Calculated properties

Compound; Space group; System; Method; Remark; Result; experiment
Lu6Se5; C2/m; -; SOGGA; -; density of states within about 0.4 eV of the Fermi level 0.550 states/eV per atom; -
hexagonal Cu₃Bi; P6₃/mmc; -; r2SCAN; -; density of states within about 0.2 eV of the Fermi level 0.289 states/eV per atom; -
tetragonal FePt₃; I4/mmm; +1.5% biaxial strain in the (001) plane; LDA; -; net magnetic moment 0.9 μB/atom; unstrained Fe0.25Pt0.75 (alloy, Fm-3m): saturation moment per atom 0.94 μB (4.2 K, magnetization)
hexagonal SnZnSe₂; P6₃mc; -; r2SCAN+rVV10; -; "lattice constant a 3.968 Å; lattice constant c 16.08 Å; density 5.179 g/cm³; mean distance to the nearest neighbour 2.548 Å"; -
trigonal Sn₂Mg₂SSe₃; P3m1; -; GW (G0W0 from HSE06); -; computed smallest direct gap 2.247 eV; -
trigonal Hf₂Zr₂SSe₇; P3m1; -1.5% biaxial strain in the (0001) plane; LDA; doubtful: the gap is so narrow that the bands may be crossed or inverted; computed band gap 0.0 eV; -
tetragonal KAlTe₂; P4₂/m; +3% biaxial strain in the (001) plane; rVV10; -; computed band gap 1.8 eV; -
Mo5Co; C2/m; -; HSE06; -; computed band gap 0.0 eV; -